Compound  Symmetry  measured  Method  Theoretical energy band gap [eV]
orthorhombic Ca2Si  Pnma  band gap 0.9 eV (298 K)  DFT-HSE06  0.71
AgGa<sub>2</sub>AsS<sub>2</sub>  P-4m2, tetragonal  -  HSEsol  1.25
SrW<sub>2</sub>O<sub>7</sub>  P2<sub>1</sub>/c, monoclinic  -  DFT-r2SCAN  3.36
Ag<sub>2</sub>ZnPtO<sub>4</sub>  P2/c, monoclinic  -  DFT-HSE06  2.25
Al<sub>8</sub>Hf<sub>3</sub>N<sub>12</sub>  P31m, trigonal  -  DFT-HSE06  2.72
FeAlN<sub>2</sub>  Pna2<sub>1</sub>, orthorhombic  -  DFT-r2SCAN  1.72
Sr5Ti8Sn3O24  Pmm2  -  DFT-r2SCAN  1.67
Ga<sub>3</sub>Mo<sub>2</sub>S<sub>7</sub>  P-6, hexagonal  -  DD-r2SCANH with spin-orbit coupling  2.10
Ca3GeO  Pnma  Ca3GeO (Imma): optical gap 0.8 eV (from a Tauc plot for a direct gap, at room temperature, by diffuse reflectance, on a pressed powder)  DFT-HSE06  0.68
SnGeTe<sub>2</sub>  R3m, rhombohedral  -  HSEsol  0.48
PtGeO<sub>4</sub>  I4<sub>1</sub>md, tetragonal  -  DFT-r2SCAN  1.36
AgAl<sub>2</sub>Si<sub>2</sub>As<sub>5</sub>  P2<sub>1</sub>, monoclinic  -  DFT-r2SCAN  1.28
Al2CrTi2O8  Pc  -  r2SCAN+U  0.55
NaCa<sub>3</sub>Zr<sub>4</sub>N<sub>8</sub>  R-3m, rhombohedral  -  DFT-PBEsol  0.00
LiCrO<sub>2</sub>  Pnma, orthorhombic  -  DFT-HSE06  4.78
Hg<sub>3</sub>O  P3<sub>1</sub>21, trigonal  -  r2SCAN+D4  0.30